First-principles data

Crystal & Symmetry & Case & Theory & Result & experiment \\
\hline
InHf3N2 & P63/mmc & - & r²SCAN+rVV10 & equilibrium crystal shape (ECS) elongation 1.09; flatness of the Wulff polyhedron 1; weighted surface energy γ̄ (Wulff shape) 2.009 J/m2; energy of formation of a 5 nm nanocrystal -1.199 eV/atom; equilibrium crystal shape (ECS) sphericity Ψ 0.94 & - \\
Ca2GaZn3 & Cm & - & r2SCAN & formation energy from the elements -0.41 eV/atom & - \\
InMo3Se3 & P6_3/m & - & r2SCAN & theoretical density 6.67 g/cm³; energy relative to the most stable decomposition products -4 meV atom⁻¹; cohesive energy Ec 4.36 eV/atom & - \\
smithsonite (CO3Zn) & R-3c & (10-14) slab & band alignment in G0W0 (on r²SCAN's bands) & IP (G0W0) 9.08 eV; depth of the G0W0 quasiparticle conduction band edge below the vacuum level 2.10 eV & - \\
Mg32MnRh31Si32 & Cm & - & r2SCAN & cell volume per atom 15.3 Å³ per atom & - \\
CrGe & P213 & dilute Ga solute & r2SCAN & solution energy of Ga relative to its pure element -0.17 eV; solution enthalpy ΔH_sol of Ga at the solid solubility limit 0.22 eV; misfit volume of Ga 0.9 Å³; change in heat of solution ΔH_sol on going from the elemental reference to saturation 0.39 eV & - \\
Cd2HgTe3 & Cc & - & r2SCAN & formation energy from the elements -0.44 eV/atom & - \\
ordered Cd0.5Zn0.5Se & P-4m2 & start: r²SCAN & GW (G0W0@r²SCAN) & computed energy band gap 2.16 eV & Cd0.5Zn0.5Se (alloy, F-43m): band gap 2.1 eV (experimental value quoted from Adachi's 2009 compilation) \\